Computed values

| Compound | Space group | Case | Method | Result | experiment |
|---|---|---|---|---|---|
| Sr2TiTaO6 | P4/mmm | Ba substituting for Sr, 1 in 8 | PBEsol | cell parameter a 3.977 Å; cell length c 7.953 Å; average distance from the dopant site to its 12 nearest neighbors 2.847 Å; relative change in mean atomic volume 0.704 % | - |
| Ca3BN3 | P4/mmm | - | PBE | cell parameter a 3.571 Å; cell length c 8.170 Å; volumetric mass density 2.759 g/cm³; average nearest-neighbour interatomic distance 1.910 Å; mean nearest-neighbor distance dNN(Ca) 2.349 Å | a = 3.549, c = 8.214 Å (diffraction) |
| LaRhGe3 | I4mm | - | r2SCAN | cell parameter a 4.433 Å; cell length c 10.09 Å; volumetric mass density 7.696 g/cm³; average nearest-neighbour interatomic distance 2.589 Å; minimum atomic pair distance r_min 2.409 Å | a = 4.423 Å (single crystal, 300 K, single-crystal X-ray diffraction) |
| WP | P-6m2 | - | PBEsol | cell parameter a 3.212 Å; cell length c 3.191 Å | - |
| K5AuAs2 | P63/mmc | - | PBEsol | cell parameter a 5.685 Å; cell length c 19.16 Å; volumetric mass density 3.358 g/cm³; average nearest-neighbour interatomic distance 2.985 Å; mean nearest-neighbor distance dNN(As) 2.483 Å | a = 5.73, c = 19.216 Å (diffraction) |
| NaZnSb | - | (100) film, thickness t ≈ 11 Å | PBEsol | cell parameter a 4.382 Å; lattice parameter b 7.381 Å; average nearest-neighbour interatomic distance 2.822 Å; geometric thickness (center to center of the outermost atoms) 9.224 Å | - |
| ZnSe | Imm2 | -0.75% biaxial strain in the (110) plane | PBEsol | cell parameter a 3.957 Å; lattice parameter b 4.011 Å; cell length c 5.596 Å | - |
| Cs2AgBiBr6 | Fm-3m | - | PBEsol | cell parameter a 11.19 Å; volumetric mass density 5.038 g/cm³; average nearest-neighbour interatomic distance 3.002 Å; average bond length from Br to its 2 closest atoms 2.797 Å | a = 11.27 Å (cubic double perovskite, single crystal, single-crystal X-ray diffraction) |
| FeNiB2 | Amm2 | point defect Co(Fe), 25% Co-doped | PBEsol | cell parameter a 2.995 Å; lattice parameter b 2.851 Å; cell length c 7.259 Å; average distance from the dopant site to its 7 nearest neighbors 2.114 Å; relative change in mean atomic volume -0.186 % | - |
| K2TaNbO6 | P4/mmm | - | LDA | cell parameter a 3.959 Å; cell length c 7.919 Å | - |
| Hf2TiVN4 | P2/m | Bi substituting for V, 1 in 4 | PBE | cell parameter a 5.417 Å; lattice parameter b 3.170 Å; cell length c 5.511 Å; average distance from the dopant site to its 6 nearest neighbors 2.367 Å; relative change in mean atomic volume 4.994 % | - |
| ZrTiN2 | R-3m | point defect Nb(Ti), 1 out of 7 | PBEsol | cell parameter a 3.114 Å; cell length c 15.22 Å; average distance from the dopant site to its 6 nearest neighbors 2.194 Å; relative change in mean atomic volume 0.743 % | - |
| ZrTiCu2 | Cm | Ag substituting for Ti (6-fold site), 25% Ag | PBEsol | cell parameter a 6.188 Å; lattice parameter b 8.277 Å; cell length c 4.912 Å; average distance from the dopant site to its 6 nearest neighbors 2.709 Å; relative change in mean atomic volume -0.003 % | - |
| GeSb2Te4 | R3m | point defect Si(Sb) (site 1 of 2), 1 out of 8 | rev-vdW-DF2 | cell parameter a 4.230 Å; cell length c 41.38 Å; average distance from the dopant site to its 6 nearest neighbors 2.978 Å; relative change in mean atomic volume -1.995 % | - |
| Ga2Al2PSb3 | R3m | - | PBEsol | cell parameter a 4.231 Å; cell length c 41.47 Å | - |
| wurtzite InAs | P63mc | - | r2SCAN | cell parameter a 4.311 Å; cell length c 7.083 Å; volumetric mass density 5.527 g/cm³; average nearest-neighbour interatomic distance 2.643 Å; minimum atomic pair distance r_min 2.643 Å | a = 4.274 Å (wurtzite); InAs (zincblende, F-43m): density 5.667 g/cm³ |
| Mg3S2Se | P3m1 | - | r2SCAN | cell parameter a 4.062 Å; cell length c 9.963 Å | - |
| Ru2GeSi | P4/mmm | - | r2SCAN | cell parameter a 2.959 Å; cell length c 5.953 Å | - |
| InAl3O6 | R3 | Ge substituting for Al (site 2 of 3), 1 in 12 | PBE | cell parameter a 5.043 Å; cell length c 13.49 Å; average distance from the dopant site to its 6 nearest neighbors 2.061 Å; relative change in mean atomic volume 1.748 % | - |
| CdTe | - | - | PBEsol | cell parameter a 6.488 Å | a = 6.483 Å (zinc blende) |
| ZnO | I4/mmm | point defect F(O), -0.8% (001) epitaxial strain, dopant fraction 1/16 | PBEsol | cell parameter a 2.998 Å; cell length c 4.370 Å; average distance from the dopant site to its 6 nearest neighbors 2.236 Å; relative change in mean atomic volume 1.694 % | - |
| SnGeTe2 | - | sheet | PBEsol | cell parameter a 4.324 Å; lattice parameter b 4.408 Å; average nearest-neighbour interatomic distance 2.788 Å; geometric thickness (center to center of the outermost atoms) 3.034 Å; average bond length from Te to its 3 closest atoms 2.905 Å | - |
| Ti2SiGe | Pmma | - | r2SCAN | cell parameter a 6.379 Å; lattice parameter b 3.561 Å; cell length c 6.168 Å | - |
| jadeite (NaAlSi2O6) | C2/c | - | PBE | cell parameter a 9.565 Å; lattice parameter b 8.671 Å; cell length c 5.292 Å; volumetric mass density 3.212 g/cm³; average nearest-neighbour interatomic distance 1.731 Å; β (conventional cell) 107.8 ° | a = 9.428, b = 8.565, c = 5.226 Å (single crystal, single-crystal X-ray diffraction, on the paper's own axes), density 3.315 g/cm³ (jadeite, 298 K) |